compound	space group	case	method	V/N [Å³ per atom]	measured
scheelite-type calcium selenate	-	-	PBEsol	12	-
lead(II) telluride	#194	-	r²SCAN	35	PbTe (Fm-3m): volume = 29.18 Å³/atom (diffraction)
La-Zn-Al compound La4Zn2Al	#166	-	r²SCAN	29	-
yttrium lutetium bismuth oxide (YLuBiO2)	#67	periodic 2/2 multilayer	PBEsol	19	-
strontium magnesium zinc nitride (Sr2MgZnN)	#123	-	HSE06	24	-
Rh-Cu-Al compound Rh4CuAl3	#47	-	PBEsol	13	-
Ca2LaScCu2Se6	#2	periodic 2/2 multilayer	PBEsol	23	-
Pt-Au-Al compound PtAuAl	#65	periodic 1/1 multilayer	PET-OMat-S (machine-learned potential)	16	-